At the HSEsol level, LiAg2SbS4 (No. 121) shows a calculated minimum vertical band gap of 1.643 eV and a harmonic mean of the directional hole effective masses of 0.504 m₀. According to r2SCAN, Ge3SnSe2Te2 (P4mm) (+1.6% uniaxial strain along [110]) has a calculated minimum vertical band gap of 0.530 eV. According to rVV10, C2H8FN4O4P (No. 9) has a calculated minimum vertical band gap of 4.887 eV. According to r2SCAN, Zn4HgSSe4 (No. 119) has a calculated minimum vertical band gap of 1.133 eV. According to vdW-DF-C09, Li7TaO6 (R3) (+4.5% shear strain between [11-20] and [1-100]) has a calculated minimum vertical band gap of 4.564 eV. At the optB88-vdW level, PbSn3MgSe5 (No. 8) (uniaxial [001] strain of +1%) shows a calculated minimum vertical band gap of 0.766 eV. According to HSEsol, AgLaSbF (No. 129) (uniaxial [001] strain of -2%) (remark: doubtful: the gap is so narrow that the bands may be crossed or inverted) has a calculated minimum vertical band gap of 0.209 eV. At the HSE06 level, La2Nb2SiO9 (C2/m) shows a calculated minimum vertical band gap of 1.146 eV. According to HSE06+D3(BJ), C15H26O3S (No. 1) has a calculated minimum vertical band gap of 5.815 eV and a harmonic mean of the directional hole effective masses of 4.335 m₀. According to LC-ωPBE, Li2HgSnS2Te2 (C2) (+3.6% shear strain between [010] and [001]) has a calculated minimum vertical band gap of 6.354 eV. According to r2SCAN, TlCu2InCl6 (R-3) (-0.75% uniaxial strain along [11-20]) has a calculated minimum vertical band gap of 1.544 eV. At the HSE06 level, FeSi2 (Cmce) (-1% biaxial strain in the (010) plane) shows a calculated minimum vertical band gap of 1.790 eV, a harmonic mean of the directional hole effective masses of 0.273 m₀, a total energy per atom referenced to zero strain of 3.266 meV/atom and an average in-plane stress (σ_xx + σ_yy)/2 (tensile > 0) of -4.402 GPa. When unstrained FeSi2 (Cmce) is measured, the smallest direct gap is 0.83 eV and the hole mass is 0.9 m_e (multi-band fit to Udono's measured conductivity). At the AM05 level, SnK2SeTe (No. 11) (uniaxial [010] strain of +2.25%) shows a calculated minimum vertical band gap of 1.107 eV. At the PBEsol level, Ga2Ca2O5 (No. 46) (+1% (001) biaxial strain) shows a calculated minimum vertical band gap of 2.123 eV. At the TASK level, γ-SeO2 (Pmc21) shows a calculated minimum vertical band gap of 4.800 eV. At the HSE06 level, MgTl2Br2Cl2 (No. 139) shows a calculated minimum vertical band gap of 4.464 eV and a harmonic mean of the directional hole effective masses of 0.798 m₀. At the rVV10 level, CO2 (Pbcn) (at 4 GPa) shows a calculated minimum vertical band gap of 6.451 eV. At the MN12-SX level, Cs2AgCuBr6 (I4/mmm) (+3% biaxial strain in the (001) plane) shows a calculated minimum vertical band gap of 0.672 eV. At the HSE06 level, Zn4S3Te (No. 6) shows a calculated minimum vertical band gap of 1.910 eV. At the HSE06 level, Ba2PH (P4/nmm) (on the lattice of Ba2AsH) shows a calculated minimum vertical band gap of 1.415 eV, an elastic constant C11 of 21.48 GPa, an elastic constant C12 of 52.14 GPa, an elastic constant C13 of 12.25 GPa, an elastic constant C33 of 78.95 GPa and an elastic constant C44 of 9.60 GPa. At the r²SCAN0 level, YYbLi2F8 (No. 82) (remark: 4f levels left out) shows a calculated minimum vertical band gap of 11.59 eV. At the HSE06 level, epsilon-molybdenum trioxide (uniaxial [100] strain of +1.5%) shows a calculated minimum vertical band gap of 4.387 eV. Experimentally, MoO3 (orthorhombic alpha-MoO3, Pnma) has a smallest direct gap of 3.2 eV (nanostructure, diffuse reflectance spectroscopy). At the HSE06 level, ThZrTiO6 (Cm) (+1.6% uniaxial strain along [100], other dimensions held) shows a calculated minimum vertical band gap of 5.099 eV, a total energy per atom referenced to zero strain of 2.923 meV/atom and an applied uniaxial stress (σ > 0 for tension) of 4.122 GPa. According to HSE06, Hg3BeSeTe3 (No. 38) (P = 2 GPa) has a calculated minimum vertical band gap of 0.624 eV and a median optical transition energy E_med of 4.130 eV. According to BLYP, SnCs2F2Br2Cl2 (No. 69) (lattice parameters set to Cs2GeF2Br2Cl2 values) has a calculated minimum vertical band gap of 2.748 eV. According to HSEsol, Cd2PbSe2Te (P3m1) has a calculated minimum vertical band gap of 1.423 eV and a median optical transition energy E_med of 4.384 eV. According to LDA, In2Al2STe3 (P3m1) (+2% biaxial strain in the (0001) plane) has a calculated minimum vertical band gap of 0.345 eV. At the r2SCAN level, Al5GaSbAs5 (No. 25) ([100]–[010] shear strain: +4.5%) shows a calculated minimum vertical band gap of 1.259 eV. According to CAM-B3LYP, ZnHg2CdTe4 (No. 82) (-1.6% (001) biaxial strain) has a calculated minimum vertical band gap of 2.952 eV. At the HSE06 level, Pb3SnRb4Br12 (No. 87) shows a calculated minimum vertical band gap of 2.200 eV. At the DD-r²SCANH level, Ca4N2BrI (No. 166) shows a calculated minimum vertical band gap of 4.065 eV. According to r²SCANh, LiLuO2 (I41/amd) (+1.5% biaxial strain in the (110) plane) has a calculated minimum vertical band gap of 5.377 eV.